Formula, Symmetry, System, Method, Result, expt.
HfBa2O4, #139, (001) slab, the study of adsorption in HSE06+D4 (starting from r2SCAN's structures), ΔE_ads of F (HSE06-D4) 0.812 eV, -
Ga3AlO6, R-3, -, DFT-r2SCAN, bulk modulus K 240 GPa, -
Ca7ZnF16, Fm-3m, (100) surface, DFT-r2SCAN, surface energy 1.5 J/m2, -
CdTiO3, Pna21, -, DFT-HSE06, calculated energy band gap 4.0 eV, "CdTiO3 (Pnma): band gap 2.8 eV (powder, diffuse reflectance)"